Calculated properties

With DFT (r2SCAN), we obtain for Al2PBr (space group R3m) (at the lattice parameters of Ga2PBr) a calculated smallest valence-to-conduction band gap at the same k-point of 1.161 eV. With revPBE, we obtain for Gd3AlC (space group Pm-3m) (+1% biaxial strain in the (001) plane, other dimensions held) (remark: doubtful) a density of states within about 0.2 eV of the Fermi energy of 0.512 states/eV per atom and a DOS spin polarization near EF of -28.19 %. With DFT (PBEsol), we obtain for InGa2AlSb4 (space group Pmm2) (-1.5% biaxial strain in the (100) plane) a distance from antimony to the furthest atom in its first coordination sphere of 2.778 Å and a perpendicular strain ε⊥ along the (100) normal of 1.036 %. Calculations on InAlPSb (space group P3m1) ((11-20)-plane biaxial strain: -3%) with rev-vdW-DF2 yield a density of states within about 0.2 eV of the Fermi energy of 0.110 states/eV per atom, a strain energy of 14.37 meV per atom and a ⟨σ∥⟩ (tension positive) of -2.679 GPa. With PBEsol+U, we obtain for Sr2MoMnO6 (space group P4/mmm) a density of states within about 0.2 eV of the Fermi energy of 0.226 states/eV per atom, a DOS spin polarization near EF of 83.95 % and a largest atomic spin magnetic moment of 3.651 μ_B. Measurements on Sr2MoMnO6 (P21/c) find an ordered moment of 4.17 μB (for Mn, 1.8 K, neutron powder diffraction). Calculations on barium aluminum tantalate (space group P4/mmm) with MACE-MPA-0 (machine-learned potential) yield a lowest optical phonon frequency at Γ (imaginary shown as negative) of 57.03 1/cm. Calculations on rock salt tin(II) sulfide (space group Fm-3m) with PET-OMAD-S (machine-learned potential) yield an atomic volume of 23.6 Å^3/atom. In experiments on it, the volume is 24.39 Å³/atom (diffraction). With DFT (LDA), we obtain for Rb2InGaSe4 (space group I-42m) a lowest optical phonon frequency at Γ (imaginary shown as negative) of 63.65 1/cm.